RbKP₆ (P4/mcc, no. 124)
functional: DFT-PBEsol
average electron effective mass: 0.46 mₑ

BaCd₂ (P6/mmm, no. 191)
functional: PET-OMAD-S (machine-learned potential)
remark: without LO-TO splitting
top zone-centre optical mode: 108 1/cm

C₁₄H₂₂Cl₂Cu₂N₄O₂ (P1̄, no. 2)
functional: PET-OMat-S+D3(BJ) (machine-learned potential)
V/N: 9 Å³/atom
measured: volume 9.98 Å³/atom (293 K, diffraction)

NaF₂H (R3̄m, no. 166)
functional: DFT-PBEsol
remark: without LO-TO splitting
top zone-centre optical mode: 1710 1/cm
measured: highest zone-centre phonon 1500 cm⁻¹ (A2u, HF2 asymmetric stretch, broad band, vibrational and neutron spectroscopy)

TiAuAl (P6₃/mmc, no. 194), +0.75% equibiaxial strain in (101̄0)
functional: DFT-HSE06
V/N: 16 Å³/atom

C2ZnN2Te2 (C2/m), at 0.5 GPa
functional: HSE06+D3
a-axis lattice constant: 13.30 angstrom
lattice parameter b: 4.004 angstrom
unit cell dimension c: 5.960 angstrom
ρ_calc: 3.910 g/cm3
average nearest-neighbor distance ⟨d_NN⟩: 1.650 angstrom

BaSrScFeO₆ (F4̄3m, no. 216), at the lattice parameters of BaSrLaFeO₆
functional: TM
magnetic moment per atom: 0.3 μB per atom

ZrSn2PtS8 (P3m1), +2% uniaxial strain along [1-100]
functional: DFT-HSE06
computed lowest direct bandgap: 1.998 eV

Al₂B₅N₄As₃ (Imm2, no. 44)
functional: rev-vdW-DF2
density of electronic states g(E) within roughly 0.4 eV on either side of the Fermi level: 0.138 states/eV per atom

Ba₂BiBr (R3̄m, no. 166), -2% equibiaxial strain in (0001)
functional: PET-OMat-S (machine-learned potential)
V/N: 44 Å³/atom

Zn₃STe₂ (P3m1, no. 156)
functional: DFT-PBEsol
V/N: 25 Å³/atom

NaPb₃Ta₂O₉ (P3̄m1, no. 164)
functional: DFT-HSE06
V/N: 14 Å³/atom

C₄H₁₂Br₄FeP (F4̄3m, no. 216)
functional: HSE06+D3
a-axis lattice constant: 11.14 angstrom
ρ_calc: 2.240 g/cm3
average nearest-neighbor distance ⟨d_NN⟩: 1.407 angstrom

ScZr₄In (Cmmm, no. 65)
functional: vdW-DF3-opt2
enthalpy of formation: -0.2 eV/atom

Cd₃BN₃ (P4/mmm, no. 123)
functional: DFT-r2SCAN
V/N: 14 Å³/atom

Co₇Ni (P6̄m2, no. 187)
functional: DFT-r2SCAN
enthalpy of formation: 0.0 eV/atom